DFT results

1T-zirconium disulphide by HSE06+D3 (remark: the highest of several in any direction) -> longitudinal-optical (LO) phonon frequency at the Brillouin zone center 370 cm⁻¹
CsCl-type RhY by r2SCAN -> a 3.416 angstrom [measured: a = 3.41 Å (CsCl type, 298 K)]
fluorite-type AuIn2 by HSEsol -> a 6.499 angstrom [measured: a = 6.51 Å (CaF2 type)]
monoclinic CoPS3 (cobalt thiophosphate) (space group C2/m) by vdW-DF3-opt2 -> v_L 4.33 km s⁻¹, transverse acoustic velocity 2.22 km s⁻¹, T_Debye 253 K
monoclinic P2Se5 (diphosphorus pentaselenide) (space group P2_1/c) by SCAN -> formation energy from the elements -0.03 eV/atom
trigonal Cd2EuP2 (space group P-3m1) by rVV10 -> average volume per atom 23.6 Å3/atom
orthorhombic CrSb2 (chromium diantimonide) (space group Pnnm) by PBE+D3 (remark: D3 may have made this false; in its own antiferromagnetic order) -> net magnetization 0.00 μB per atom [measured: CrSb2 (I4/mcm): saturation moment per atom 0.4 μB (saturation moment)]
zinc-blende GaAs (space group F-43m) by PBE0 -> isotropic shear modulus 48.2 GPa, isotropic modulus of elasticity E 119 GPa, isotropic Poisson ratio ν 0.231, c11 119 GPa, c12 51.0 GPa, c13 51.0 GPa [measured: shear modulus 46.6 GPa, Young's modulus 120 GPa (zincblende), Poisson's ratio 0.25, C11 118.8 GPa (single crystal, 293 K, ultrasonic), C12 53.5 GPa (293 K)]
hexagonal Cu2La (space group P6/mmm) by revTPSS -> formation energy from the elements -0.11 eV/atom
corundum (aluminum(III) oxide), r2SCAN-optimized structure by G0W0@r2SCAN -> theoretical E_gap 9.64 eV [measured: band gap 8.7 eV (α, single crystal)]
C14 Mn2Nb by revPBE -> average volume per atom 13.5 Å3/atom
beta-gallium monosulfide (space group P6_3/mmc) by OFR2 -> average volume per atom 22.0 Å3/atom [measured: volume 21.57 Å³/atom (diffraction)]
marcasite FeTe2 (space group Pnnm) by PBE -> a 5.258 angstrom, b-axis lattice constant 6.257 angstrom, cell parameter along the c axis 3.895 angstrom [measured: a = 5.29, b = 6.27, c = 3.86 Å (on the paper's own axes)]
hexagonal B21W5 (space group P6_3/m) by PET-MAD, Reuss's bound at 300 K, on a structure that the potential relaxed and DFT didn't -> bulk modulus B_0 279 GPa
SrCd2Sb2 (space group P-3m1), on the r2SCAN+rVV10 structure by QSGW with the vertex -> theoretical E_gap 0.75 eV
rhombohedral K2Mg(CO3)2 (dipotassium magnesium dicarbonate) (space group R-3m) by r2SCAN -> binding energy per atom relative to free atoms 5.29 eV/atom
alpha-manganese(II) molybdate by r2SCAN0 -> average volume per atom 14.2 Å3/atom [measured: volume 14.23 Å³/atom (diffraction)]
β-gallium sesquioxide by r2SCAN -> theoretical min. direct gap 3.04 eV [measured: smallest direct gap 4.9 eV (β, ARPES)]
C15 Ir2Sc by optB88-vdW -> average volume per atom 16.9 Å3/atom [measured: volume 16.53 Å³/atom (diffraction)]
zero-dimensional perovskite tetracesium lead hexabromide by revPBE+D3 -> formation energy from the elements -1.62 eV/atom
CaB6 (space group Pm-3m) by B3LYP -> theoretical E_gap 0.93 eV [measured: band gap 1.15 eV (cubic hexaboride, single crystal, ARPES combined with RIXS and x-ray absorption)]
monoclinic MnB4 (manganese tetraboride) (space group P2_1/c) by PBE0 -> formation energy from the elements -0.02 eV/atom
rhombohedral dibismuth tritelluride by B3LYP (remark: it relaxed far from the starting structure; of the electrons alone, at long wavelengths) -> refractive index 3.38, birefringence 2.22 [measured: refractive index 9.2 (single crystal, at 11000 nm, 118 K, infrared)]
scheelite SrWO4 (space group I41/a) by PBE+D3 -> average volume per atom 14.8 Å3/atom
cubic Cs2F6KMn by r2SCAN -> average volume per atom 18.4 Å3/atom
orthorhombic CePt (space group Cmcm) by RPBE -> m_spin(Ce) 0.53 μB
triclinic K2Mo2O7 (dipotassium dimolybdate) (space group P-1) by PBE0 (remark: of the electrons alone, at long wavelengths) -> refractive index 1.70, birefringence 0.182
half-Heusler hafnium nickel stannide (space group F-43m) by AM05 -> isotropic shear modulus 85.1 GPa, isotropic modulus of elasticity E 212 GPa, isotropic Poisson ratio ν 0.248, c11 267 GPa, c12 77.6 GPa, c13 77.6 GPa [measured: shear modulus 65.9 GPa (half-Heusler, isotropic polycrystal, printed as c44, RUS), Young's modulus 161.1 GPa (half-Heusler, polycrystal, RUS), Poisson's ratio 0.223 (half-Heusler, polycrystal, RUS)]
cubic AlAu2Hf (space group Fm-3m) by vdW-DF3-opt2 -> a 6.572 angstrom [measured: a = 6.55 Å (Cu2AlMn type, from two-phase alloy of this nominal composition, X-ray powder diffraction)]
tetragonal CeB4 (cerium tetraboride) (space group P4/mbm) by r2SCAN+rVV10 -> average volume per atom 10.4 Å3/atom [measured: volume 10.64 Å³/atom (diffraction)]
orthorhombic CaSnO3 (calcium metastannate) (space group Pnma) by PET-MAD, Reuss's bound at 300 K, on a structure that the potential relaxed and DFT didn't -> bulk modulus B_0 153 GPa [measured: bulk modulus 163 GPa (GdFeO3-type perovskite, isothermal, from high-pressure compression)]
Fe2BP3O12 (space group P63/m) by PBE+U -> formation energy from the elements -2.35 eV/atom